PBE run on Mo2PtAg (space group Pmm2), -2% uniaxial strain along [001] finished: volume = 15.7 Å³/atom
PBE+D3(BJ) run on orthorhombic S₂Si finished: volume = 23.7 Å³/atom; vs expt.: volume 24.65 Å³/atom (diffraction)
LDA run on AlBP₂ (space group #187) finished: volume = 19.9 Å³/atom
PBEsol run on HfO₈SiZr₂ (space group #121) finished: volume = 10.5 Å³/atom
MACE-MPA-0+D3(BJ) (machine-learned potential) run on Sr2HfZrO6 (space group I4/m), -3% biaxial strain in the (110) plane finished: volume = 13.4 Å³/atom
CHGNet 0.3.0 (machine-learned potential) run on F₄MnSr (space group #140) finished: volume = 15.3 Å³/atom
SevenNet-l3i5 (machine-learned potential) run on RuCo5 (space group P-3m1), -1.2% biaxial strain in the (0001) plane finished: volume = 11.4 Å³/atom
PW91 run on CuAu-ordered In₀.₅Ga₀.₅P finished: volume = 24.0 Å³/atom
PBE+U run on Ba₂NiO₆Te (space group #166) finished: volume = 14.4 Å³/atom; vs expt.: volume 13.87 Å³/atom (diffraction)
LDA run on 1T-PtSe₂ (space group #164), ε_[1-100] = +1.2%, uniaxial finished: volume = 20.1 Å³/atom; vs expt.: unstrained PtSe2 (P-3m1): volume 20.18 Å³/atom (diffraction)
PET-OMat-S (machine-learned potential) run on Al₃B₂N₆Y (space group #156) finished: volume = 10.2 Å³/atom
PET-OMAD-S (machine-learned potential) run on C₂Mo₃P₄Ti₃ (space group #164) finished: volume = 13.0 Å³/atom
PBEsol run on ordered CdS₀.₅Se₀.₅ (space group #123) finished: volume = 21.1 Å³/atom
PBE run on fluorite-type CoSi₂ finished: volume = 12.8 Å³/atom; vs expt.: volume 12.87 Å³/atom (diffraction)
SevenNet-0 (machine-learned potential) run on GeIr₃Si₃Ti (space group #6) (remark: doubtful: it relaxed to a cell whose proportions differ from the given one's by over 8%) finished: volume = 15.1 Å³/atom
SevenNet-0 (machine-learned potential) run on Mg₄S₅Se₃Zn₄ (space group #160) finished: volume = 23.0 Å³/atom
LDA run on WMoO6 (space group P4mm), at 3 GPa finished: volume = 13.4 Å³/atom
r²SCAN+rVV10 run on NiSi₂ (space group #225) finished: volume = 12.9 Å³/atom; vs expt.: volume 13.17 Å³/atom (diffraction)
PBEsol run on CoNi₂Pt₃ (space group #12), -0.75% equibiaxial strain in (001) finished: volume = 12.9 Å³/atom
PET-OMat-S (machine-learned potential) run on BaO₆SrTi₂ (space group #123) finished: volume = 12.7 Å³/atom
PBE+D3(BJ) run on BiGeSbSe₄ (space group #160) finished: volume = 24.2 Å³/atom
PBEsol run on ordered CdSe₀.₈Te₀.₂ (space group #119) finished: volume = 29.4 Å³/atom
LDA run on calomel (ClHg), +1% equibiaxial strain in (100) finished: volume = 25.1 Å³/atom; vs expt.: unstrained ClHg (I4/mmm): volume 27.35 Å³/atom (diffraction)
rigid-ion Morse (force field) run on MnTiO3 (space group R3c), -1.5% biaxial strain in the (0001) plane finished: volume = 10.6 Å³/atom; vs expt.: unstrained MnTiO3 (R-3): volume 10.89 Å³/atom (diffraction)